Calculated properties

* Ba2CaB2Se4S2 (P-1, triclinic): DFT-PBEsol (remark: without LO-TO splitting) ω_max(Γ) 826 cm⁻¹
* Ba2CdWO6 (I4/m, tetragonal), 2 GPa: DFT-PBEsol (remark: without LO-TO splitting) ω_max(Γ) 826 cm⁻¹ [experimental value: Ba2CdWO6 (Fm-3m) at ambient pressure: highest zone-centre phonon = 845 cm⁻¹ (powder, Raman)]
* PtZnIn (F-43m): DFT (LDA) (remark: without LO-TO splitting) ω_max(Γ) 168 cm⁻¹
* WSSe (P-6m2, hexagonal): rVV10 (remark: without LO-TO splitting) ω_max(Γ) 403 cm⁻¹ [experimental value: WSSe (Janus 2H-type monolayer, P3m1): highest zone-centre phonon = 420 cm⁻¹ (monolayer, 298 K, Raman)]